Simulation summary

[DFT-PBEsol] Al2SbAs (space group P-4m2): aggregate shear-wave velocity V_S = 2.881 km/s, Debye temperature (elastic) = 322.3 K
[PET-OMAD-S (machine-learned potential)] CuAu-ordered Ga2AsP (space group P-4m2): aggregate shear-wave velocity V_S = 2.929 km/s, Debye temperature (elastic) = 349.3 K
[DFT-PBEsol] K8TeSe3 (space group Pm-3m): aggregate shear-wave velocity V_S = 1.838 km/s, Debye temperature (elastic) = 180.5 K
[DFT-PBEsol] BaPb3Se4 (space group Pm-3m): aggregate shear-wave velocity V_S = 1.835 km/s, Debye temperature (elastic) = 195.5 K
[DFT-PBEsol] wurtzite ZnO (space group P63mc), +1.5% uniaxial strain along [0001]: aggregate shear-wave velocity V_S = 2.660 km/s, Debye temperature (elastic) = 391.8 K [measured: unstrained ZnO (wurtzite, P63mc): transverse speed of sound = 2.833 km/s (single crystal, 293 K, Hill average from single-crystal constants, ultrasonic pulse), Debye temperature = 419.1 K (298 K, from elastic constants, Hill average of single-crystal elastic constants, ultrasonic pulse)]
[DFT-PBEsol] sphalerite-type cadmium selenide: aggregate shear-wave velocity V_S = 1.649 km/s, Debye temperature (elastic) = 181.7 K [measured: CdSe (P63mc): transverse speed of sound = 1.622 km/s (polycrystal, 295 K, ultrasonic pulse-echo), Debye temperature = 181 K]
[DFT-PBEsol] Sc4Bi3Sb (space group Pm-3m): aggregate shear-wave velocity V_S = 2.108 km/s, Debye temperature (elastic) = 236.7 K
[DFT-PBEsol] Al2PAs (space group P3m1), +2.4% (0001) biaxial strain: aggregate shear-wave velocity V_S = 3.696 km/s, Debye temperature (elastic) = 433.4 K
[DFT-PBEsol] Na3LiBr4 (space group Pm-3m): aggregate shear-wave velocity V_S = 1.993 km/s, Debye temperature (elastic) = 226.2 K
[DFT-PBEsol] Sc2AlN3 (space group I4/mmm), uniaxially strained by +1.5% along [001]: aggregate shear-wave velocity V_S = 6.230 km/s, Debye temperature (elastic) = 936.5 K
[PET-MAD-S 1.6 (machine-learned potential)] CuIr3 (space group Pm-3m): aggregate shear-wave velocity V_S = 2.383 km/s, Debye temperature (elastic) = 331.3 K
[AM05] K4H3I (space group Pm-3m): aggregate shear-wave velocity V_S = 2.043 km/s, Debye temperature (elastic) = 209.7 K
[DFT-PBEsol] antifluorite magnesium silicide, uniaxially strained by -1.5% along [110]: aggregate shear-wave velocity V_S = 4.704 km/s, Debye temperature (elastic) = 561.5 K [measured: unstrained Mg2Si (Fm-3m): Debye temperature = 578 K (from elastic constants, from measured elastic constants)]
[DFT-PBEsol] A15 trimolybdenum silicide (remark: doubtful): aggregate shear-wave velocity V_S = 3.911 km/s, Debye temperature (elastic) = 533.2 K [measured: Debye temperature = 560 K (polycrystal, calorimetric, low-temperature specific heat)]
[DFT-PBEsol] GaB2P3 (space group I-4m2): aggregate shear-wave velocity V_S = 5.280 km/s, Debye temperature (elastic) = 718.5 K
[DFT-PBEsol] gallium arsenide (GaAs), uniaxially strained by +1.2% along [110]: aggregate shear-wave velocity V_S = 2.849 km/s, Debye temperature (elastic) = 331.5 K [measured: unstrained GaAs (F-43m): transverse speed of sound = 3.35 km/s (single crystal, 300 K, piezoelectrically active shear mode), Debye temperature = 344 K (0 K)]
[DFT-PBE] NaLi3H4 (space group Pm-3m): aggregate shear-wave velocity V_S = 5.608 km/s, Debye temperature (elastic) = 854.2 K
[PET-OMAD-S (machine-learned potential)] Na2MgZnAs2 (space group P-4m2): aggregate shear-wave velocity V_S = 2.404 km/s, Debye temperature (elastic) = 287.2 K
[PET-OMAD-S (machine-learned potential)] Rb3KBr4 (space group Pm-3m): aggregate shear-wave velocity V_S = 1.480 km/s, Debye temperature (elastic) = 144.9 K
[DFT (LDA)] BAl2P2As (space group I-4m2): aggregate shear-wave velocity V_S = 4.201 km/s, Debye temperature (elastic) = 535.7 K
[DFT (LDA)] Y4As3P (space group Pm-3m): aggregate shear-wave velocity V_S = 3.274 km/s, Debye temperature (elastic) = 381.1 K
[DFT-PBEsol] Cu3Au-type PdAu3: aggregate shear-wave velocity V_S = 1.252 km/s, Debye temperature (elastic) = 167.0 K
[DFT-PBEsol] B2AsN (space group P-4m2): aggregate shear-wave velocity V_S = 6.015 km/s, Debye temperature (elastic) = 931.4 K
[DFT (LDA)] B2NP (space group P-4m2): aggregate shear-wave velocity V_S = 8.243 km/s, Debye temperature (elastic) = 1324 K